| Compound | Space group | Functional | Remark | Result | observed |
|---|---|---|---|---|---|
| Ru₂PtAg | Pmmm | HSE | - | theoretical band gap 0.00 eV | - |
| Cs₂ScAlTe₄ | C2 | GGA-PBEsol | - | ε_s 8.6 | - |
| GaAl₂N₃ | P4/nmm | MGGAC | - | theoretical band gap 3.53 eV | GaAl2N3 (alloy, P63mc): band gap = 4.87 eV (film, optical transmittance and reflectance) |
| Zr₄Si₂CN | P3̄m1 | HSE | without LO-TO splitting | highest optical phonon frequency at Γ 581 cm^-1 | - |
| YSbO2S | P3m1 | HSE | - | theoretical lowest direct band-gap energy E_dir 3.395 eV | - |
| ordered Cd₀.₅Hg₀.₅S₀.₂₅Se₀.₅Te₀.₂₅ | C2 | r²SCAN | - | density ρ 6.599 g/cm^3; average nearest-neighbor distance 2.617 Å; lattice parameter along the a axis 13.84 Å; length of lattice vector b 6.193 Å; lattice parameter c 6.192 Å; β angle of the conventional unit cell 116.5 ° | - |
| ordered K₀.₅Rb₀.₅AgO₂ | Amm2 | r²SCAN | - | density ρ 4.194 g/cm^3; average nearest-neighbor distance 2.182 Å; lattice parameter along the a axis 5.931 Å; length of lattice vector b 4.388 Å; lattice parameter c 12.30 Å; avg. distance from Rb to its 6 NNs 2.840 Å | - |
| BaCa2SrNb2O9 | P-3m1 | HSE | - | theoretical band gap 4.64 eV | - |